DFT results

compound	space group	functional	atomic volume [Å3/atom]	observed
AgPbSbS3	P21/c	DFT (r2SCAN)	24.7	volume = 23.86 Å³/atom (diffraction)
ZnAg2Sr8	Cm	DFT (r2SCAN)	43.0	-
OsK2F6	P-3m1	DFT (r2SCAN)	14.7	-
Nb6W	R-3	DFT (r2SCAN)	17.6	-
Ni4N	Pm-3m	DFT (r2SCAN)	10.1	-
MoTa2Te2S4	P3m1	r²SCAN+rVV10	22.0	-
K3Na2SnP3	Cmce	r²SCAN+rVV10	27.2	-
C6H3Cl2OTl	P21/c	r²SCAN+rVV10	14.0	volume = 14.44 Å³/atom (100 K, diffraction)